We ran PBE on As2 Ca2 Zn1 (#72) and found that its V/N is 24.1 Å³ per atom.
When C1 F1 K1 O2 (#8) is calculated with PBE0, the V/N is 16.2 Å³ per atom.
When Br1 H4 O1 P1 (#1) is calculated with r2SCAN+D4, the V/N is 14.6 Å³ per atom.
When Ca2AsI (R-3m) is calculated with PBE, the V/N is 31.4 Å³ per atom. In experiments on it, the volume is 31.10 Å³/atom (diffraction).
When Ga2 Se6 Si1 Sr1 (#1) is calculated with PBE, the V/N is 27.6 Å³ per atom.
We ran r2SCAN on NaFe(CN2)2 (Pnnm) and found that its V/N is 11.5 Å³ per atom.
We ran PBE on Lu2 Ni3 Si5 (#72) and found that its V/N is 14.7 Å³ per atom.
When Gd2Co2GeC (Immm) is calculated with r2SCAN, the V/N is 17.1 Å³ per atom.